Calculated properties

Formula; Symmetry; System; measured; Theory; Remark; Result
Cs3SO4Br; P-43m; -; -; PBEsol+D3; -; calculated Eg (direct) 3.705 eV
LaYO3; R-3; -1.5% biaxial strain in the (11-20) plane; -; DD-PBE0; -; calculated Eg (direct) 6.622 eV
Ca4TeSF4; Cmmm; +2.4% [010] uniaxial strain; -; B3PW91; -; "calculated Eg (direct) 3.992 eV; median of the energy distribution of optical transitions 7.203 eV"
Ti3PtS8; R-3m; +4.5% biaxial strain in the (0001) plane, other dimensions held; -; rev-vdW-DF2; -; calculated Eg (direct) 0.316 eV
Zn5SeTe4; Cm; -; -; GW (G0W0@r2SCAN); -; calculated Eg (direct) 2.339 eV
C6N4; P-43m; -; -; DD-PBE0; -; calculated Eg (direct) 5.665 eV
AlHf2NbO8; I-4m2; under biaxial strain of -2.4% in the (001) plane; -; DD-RSH-CAM; -; "calculated Eg (direct) 5.141 eV; median of the energy distribution of optical transitions 11.41 eV"
CdAl2SnO6; P-3m1; under biaxial strain of +1% in the (0001) plane; -; hybrid DFT (HSE06); -; calculated Eg (direct) 0.315 eV
alpha-MoO3; Pnma; -; MoO3 (orthorhombic alpha-MoO3, Pnma): smallest direct gap = 3.2 eV (nanostructure, diffuse reflectance spectroscopy); M06-2X; -; calculated Eg (direct) 7.191 eV
GaAl4P4As; I-4; -; -; hybrid DFT (HSE06); -; "calculated Eg (direct) 2.751 eV; hole conductivity effective mass (directional harmonic mean) 0.306 m_e"
TaMnCoAl; F-43m; -; -; HSE03; -; calculated Eg (direct) 1.331 eV
C20H10N2; P-1; pressurized to 1.5 GPa; -; DD-RSH-CAM; -; calculated Eg (direct) 1.923 eV
Ge3SiC4; P-6m2; -; -; CAM-B3LYP; -; calculated Eg (direct) 4.785 eV
MgZn7O8; Cm; under biaxial strain of +0.8% in the (100) plane; -; vdW-DF-C09; -; calculated Eg (direct) 1.123 eV
CaIrO3-type Al2O3; -; -; Al2O3 (hR10, R-3c): band gap = 8.7 eV (ceramic, >99% purity); evGW0@r2SCAN; -; calculated Eg (direct) 7.593 eV
La2SiBr2; P-3m1; -; -; HSE06+D3(BJ); -; "calculated Eg (direct) 0.669 eV; hole conductivity effective mass (directional harmonic mean) 0.768 m_e"
Cs2PtI6; Fm-3m; under biaxial strain of -0.75% in the (111) plane; unstrained Cs2PtI6 (Fm-3m): band gap = 1.3 eV (powder, experimental gap); optB88-vdW; doubtful: the gap is so narrow that the bands may be crossed or inverted; calculated Eg (direct) 0.083 eV
GaSF; P3m1; at 1 GPa; -; DD-r2SCANH; -; calculated Eg (direct) 5.720 eV
Ga5Al3TeSe7; P3m1; -; -; rev-vdW-DF2; -; calculated Eg (direct) 0.416 eV
C4H6O2Se2; P-1; -; -; r2SCAN+D3(BJ); -; calculated Eg (direct) 2.063 eV
Hf4SnS7Se3; P3m1; +1.6% uniaxial strain along [11-20]; -; HSE06+D3; -; "calculated Eg (direct) 2.098 eV; strain energy Es 2.305 meV/atom; uniaxial stress (tension positive) 2.002 GPa"
C4Br6; C2/m; -; -; HSE06+D3(BJ); -; "calculated Eg (direct) 4.536 eV; hole conductivity effective mass (directional harmonic mean) 1.530 m_e"
Ca4GeTe2S3; C2; -2.4% uniaxial strain along [100]; -; hybrid DFT (HSE06); -; "calculated Eg (direct) 2.611 eV; strain energy Es 4.024 meV/atom; uniaxial stress (tension positive) -1.974 GPa"
Ag3CuSe2; R32; under biaxial strain of -0.5% in the (11-20) plane; -; DFT (r2SCAN); doubtful: the gap is so narrow that the bands may be crossed or inverted; calculated Eg (direct) 0.427 eV
LaNa2BiS4; P2/m; -; -; hybrid DFT (HSE06); -; calculated Eg (direct) 2.879 eV
MgHgZn3Se5; Imm2; -; -; hybrid DFT (HSE06); -; calculated Eg (direct) 1.730 eV
downeyite (SeO2); -; -3.6% [100] uniaxial strain; -; PBE0; -; "calculated Eg (direct) 5.918 eV; median of the energy distribution of optical transitions 9.440 eV"
Y6ScGaN8; P2/m; -3% biaxial strain in the (001) plane; -; DFT (r2SCAN); -; calculated Eg (direct) 0.625 eV
AgCd2AlSe4; Cm; +3% uniaxial strain along [100]; -; hybrid DFT (HSE06); -; "calculated Eg (direct) 1.135 eV; strain energy Es 3.610 meV/atom; uniaxial stress (tension positive) 1.462 GPa"
C9H5F3MoO3; P1; -; -; HSE06+D3(BJ); -; calculated Eg (direct) 4.199 eV
Cd5Be3Se6Te2; R3m; -; -; CAM-B3LYP; -; calculated Eg (direct) 3.292 eV
Bi2WO6; C2/m; -4.5% [010] uniaxial strain; -; B1WC; -; calculated Eg (direct) 3.283 eV